DFT results

DFT (PBEsol) gives the (11-20) surface of ScGaN2 (space group P3m1) (6.8 Å film) an electron affinity of 2.2 eV.
r2SCAN meta-GGA predicts that the (11-20) surface of LaY2LuO6 (space group P3m1) (7.4 Å film) has an electron affinity of 1.2 eV.
rev-vdW-DF2 gives a sheet of 2H-WSSe (2 layers) (remark: doubtful) an electron affinity of 3.4 eV.
PBEsol+D3(BJ) predicts that the (100) surface of Ga5P2As3 (space group Imm2) (7.9 Å film) has an electron affinity of 4.1 eV.
DFT (PBEsol) gives the (100) surface of In2AlSb2As (space group Imm2) (4.4 Å film) an electron affinity of 3.8 eV.
DFT-LDA predicts that the (010) surface of In2Al2PAs3 (space group Cm) (6.1 Å film) has an electron affinity of 5.0 eV.
DFT (PBE) predicts that the (110) surface of zinc-blende copper(I) bromide (10.1 Å film) has an electron affinity of 4.0 eV.
rev-vdW-DF2 predicts that a sheet of orthorhombic germanium monosulfide (space group Pnma) (3 layers) has an electron affinity of 3.8 eV. Measurements on GeS (Pnma) find an electron affinity of 4.11 eV (photoemission ionisation energy minus band gap).
HSE06@PBE gives a sheet of HfSn2S6 (space group C2/m) (1 layer) an electron affinity of 5.3 eV.
HSE06 hybrid DFT gives Te(S) in a sheet of tungsten disulfide (1 in 24) (remark: doubtful) an electron affinity of 3.6 eV.
PBE+D3 gives a sheet of InGaSe2 (space group Cm) (2 layers) (remark: doubtful) an electron affinity of 4.3 eV.
r2SCAN+rVV10 predicts that the (10-10) surface of Mg4PBr5 (space group P-62m) (6.8 Å film) has an electron affinity of 2.9 eV.
r2SCAN+D3(BJ) predicts that a sheet of InGaS2 (space group R3m) (2 layers) (remark: doubtful) has an electron affinity of 4.1 eV.
revPBE+D3(BJ) predicts that the (11-20) surface of InAlP2 (space group R3m) (9.9 Å film) has an electron affinity of 4.2 eV.
DFT-LDA predicts that the (100) surface of Al2BN3 (space group Cmc21) (4.5 Å film) has an electron affinity of 3.1 eV.
HSE06+D3(BJ) predicts that the (110) surface of In2PAs (space group I-42d) (17.2 Å film) has an electron affinity of 4.2 eV.
DFT-LDA predicts that a sheet of ZnGeBr6 (space group R3) (2 layers) has an electron affinity of 5.8 eV.
PBE+D3(BJ) gives a sheet of PTeAsSe2 (space group Cm) (1 layer) (remark: doubtful) an electron affinity of 4.4 eV.
r2SCAN+D3(BJ) predicts that a sheet of CdCl2-type CdBr2 (space group R-3m) (3 layers) has an electron affinity of 3.9 eV.
DFT (PBE) gives the (10-10) surface of wurtzite indium nitride (space group P63mc) (6.2 Å film) an electron affinity of 4.6 eV. Experiment gives InN (P63mc) an electron affinity of 5.8 eV.
r2SCAN meta-GGA predicts that the (100) surface of tetragonal zirconium oxysulfide (3.6 Å film) has an electron affinity of 4.3 eV.
PBE+D3(BJ) predicts that a sheet of hafnium oxide (space group P-3m1) (2 layers) has an electron affinity of 3.1 eV. Experiment gives HfO2 (phase not stated) an electron affinity of 2.7 eV.
HSE06 hybrid DFT predicts that a (100) film of zirconia (about 9 Å thick) has an electron affinity of 1.7 eV.
PBE+U predicts that the (11-20) surface of O3-sodium cobalt oxide (8.7 Å film) has an electron affinity of 2.7 eV.